First-principles data

triclinic ordered Ga1.5Al0.25In0.25O3 [P1, triclinic] was studied in MACE-MPA-0 (machine-learned potential), where its cell volume per atom equals 11.2 A^3/atom. Within MACE-MPA-0 (machine-learned potential), orthorhombic cadmium metal [Cmcm, orthorhombic] is found to have a cell volume per atom of 23.0 A^3/atom. Experimentally, Cd (P63/mmc) has a volume of 21.59 Å³/atom (diffraction). Within GGA-PBEsol, TiVGe4 [F222] is found to have a cell volume per atom of 14.8 A^3/atom. Within MACE-MPA-0 (machine-learned potential), triclinic Ge4HfSn2SiO16 [P1, triclinic] is found to have a cell volume per atom of 18.3 A^3/atom. Within GGA-PBEsol, hexagonal Hf6FeSb2 [P-62m, hexagonal] is found to have a cell volume per atom of 19.9 A^3/atom. Within GGA-PBEsol, tetragonal chromium(III) tantalate [I41md, tetragonal] is found to have a cell volume per atom of 10.7 A^3/atom. Within GGA-PBEsol, CuAu-type In0.5Ga0.5P is found to have a cell volume per atom of 22.6 A^3/atom. AlInGa2O6 [R3] was studied in MACE-MPA-0 (machine-learned potential), where its cell volume per atom equals 10.4 A^3/atom. Within GGA-PBE, rhombohedral K3RbSeS4 [R3m, rhombohedral] is found to have a cell volume per atom of 32.5 A^3/atom. Within rev-vdW-DF2, MoO3-II [P21/m] is found to have a cell volume per atom of 12.8 A^3/atom. In the lab, MoO3 (Pnma) shows a volume of 12.69 Å³/atom (diffraction). monoclinic ordered Hf0.5Zr0.5O2 [P21, monoclinic] was studied in GGA-PBEsol, where its cell volume per atom equals 11.4 A^3/atom. BaZrAl4Si3Ge [Pm] was studied in GGA-PBE, where its cell volume per atom equals 21.3 A^3/atom. Within MACE-MPA-0 (machine-learned potential), monoclinic Ta3Si2Ge4 [C2, monoclinic] is found to have a cell volume per atom of 15.5 A^3/atom. Zr2Ti2NbN5 [C2/m] was studied in GGA-PBE, where its cell volume per atom equals 10.9 A^3/atom. Within GGA-PBEsol, Ge3Si [P63mc] is found to have a cell volume per atom of 22.1 A^3/atom. trigonal ordered Ga0.5Al0.5P [P3m1, trigonal] was studied in PET-OMAD-S+D3(BJ) (machine-learned potential), where its cell volume per atom equals 19.8 A^3/atom.